| Crystal | Space group | System | Theory | Remark | Result | experimental value |
|---|---|---|---|---|---|---|
| orthorhombic CsTlP2S6 | Imm2 | +2.4% isotropic strain within the (100) plane | DFT (PBEsol) | - | volume 28.0 Å³/atom | - |
| orthorhombic CdCoO2 | Pmmm | - | vdW-DF-C09 | - | energy of formation -0.85 eV/atom | - |
| tetragonal zirconium dioxide | P4_2/nmc | +0.8% strain applied along the [100] axis | DFT (PBEsol) | - | lattice constant c 5.173 Å; density 6.129 g/cm³; mean distance to the nearest neighbour 2.076 Å; shortest distance from Zr to its first shell of neighbours 2.073 Å; longest distance from Zr to its first shell of neighbours 2.084 Å; mean transverse strain -0.264 % | unstrained ZrO2 (tetragonal, P42/nmc): a = 3.598, c = 5.152 Å, density 6.1 g/cm³ (theoretical density) |
| monoclinic HfSi5N8 | Pm | - | GFN1-xTB (tight binding) | - | calculated smallest direct gap 1.830 eV | - |
| alpha-cristobalite silica | - | - | HSE06@PBE | - | calculated smallest direct gap 7.433 eV | SiO2 (P42/mnm): optical gap 8.75 eV (single crystal, 290 K, optical absorption threshold) |
| tetragonal Sr2H2ClBr | P4mm | shear strain of +4.5% between the [110] and [001] directions | DFT (PBEsol) | - | mean distance to the nearest neighbour 2.648 Å; shortest distance from H to its first shell of neighbours 2.439 Å; longest distance from H to its first shell of neighbours 2.497 Å | - |
| orthorhombic In4Ga4Se6TeS | Amm2 | - | DFT (PBE) | - | energy of formation -0.47 eV/atom | - |
| rhombohedral InGa2Al2N5 | R3m | -1.6% isotropic strain within the (11-20) plane | WC | - | calculated smallest direct gap 1.117 eV | - |
| monoclinic RbMg4ScAs4 | P2/m | +1% isotropic strain within the (001) plane | DFT (PBEsol) | - | mean electron mass 0.40 m_e | - |
| delta-niobium nitride | - | - | DFT (PBEsol) | - | density of states within about 0.2 eV of the Fermi level 0.423 states/eV per atom; mean Fermi velocity 9.164 10⁵ m/s | - |
| tetragonal GaAl6BP8 | P-42m | - | DFT (PBE) | - | hole mass (harmonic mean over directions) 0.327 m_e | - |
| trigonal InGa3TeSe3 | P3m1 | +2% strain applied along the [11-20] axis | PBE+D3(BJ) | - | calculated band gap 0.00 eV | - |
| RhAl2 | P4/mmm | - | DFT (PBEsol) | - | volume 16.7 Å³/atom | - |
| rhombohedral MgZnO2 | R3m | - | DFT (PBEsol) | - | lattice constant a 3.234 Å; lattice constant c 15.71 Å; density 4.260 g/cm³; mean distance to the nearest neighbour 1.969 Å | - |
| trigonal WNbS2Se2 | P3m1 | - | LDA+SOC | - | density of states within about 0.2 eV of the Fermi level 0.471 states/eV per atom | - |
| Sb4Se3Te3 | - | sheet, +0.75% uniaxial strain along a shortest lattice vector | HSE06@PBE | - | calculated smallest direct gap 1.247 eV | - |
| cubic Cr3Ge | Pm-3n | - | DFT (PBE) | - | density of states within about 0.2 eV of the Fermi level 0.745 states/eV per atom | - |
| monoclinic W3Ag | P2/m | - | DFT (PBEsol) | doubtful: it includes the strain energy of another functional's geometry | energy of formation 0.51 eV/atom | - |
| rhombohedral MnZnSe2 | R3m | - | DFT (r2SCAN) | not the ground state; doubtful: it includes the strain energy of another functional's geometry | energy of formation -0.86 eV/atom | - |
| Mg4As2S | P-6m2 | - | PBEsol+SOC | - | mean electron mass 0.13 m_e | - |
| orthorhombic GaAl5P6 | Pmm2 | - | DFT (PBEsol) | without LO-TO splitting | top optical phonon 454 cm-1 | - |
| MgS | F-43m | - | GW (G₀W₀@PBE) | - | calculated band gap 5.14 eV | - |
| Cd3Br4Cl2 | P-1 | -1.2% biaxial strain in the (100) plane | PBE0@PBE | - | calculated smallest direct gap 5.052 eV | - |
| tetragonal W3MoO12 | P4 | -2% strain applied along the [001] axis | DFT (PBE) | doubtful | hole mass (harmonic mean over directions) 2.613 m_e | - |